| Compound | Symmetry | Method | Atomic volume [A^3/atom] | measured |
|---|---|---|---|---|
| tetragonal Al₅Cu₃NiCo | P4mm | PET-OMat-S (machine-learned potential) | 13 | - |
| rhombohedral HfMgN₂ | R-3m | PBEsol | 11 | - |
| monoclinic Mo₃Ti₄ | Cm | PET-MAD-S 1.6 (machine-learned potential) | 16 | - |
| PtSe2 | Pa-3 | r2SCAN | 20 | PtSe2 (P-3m1): volume = 20.18 Å³/atom (diffraction) |
| tetragonal ZnAu₅Sb | P4/mmm | r2SCAN | 19 | - |
| tetragonal Sc₄O₅ | I4/m | MACE-MPA-0 (machine-learned potential) | 12 | - |
| L21 AlCu₂Mn | - | MACE-MPA-0 (machine-learned potential) | 13 | volume = 13.17 Å³/atom (diffraction) |
| monoclinic CaSr₂Ba₃ | Pm | PBEsol | 53 | - |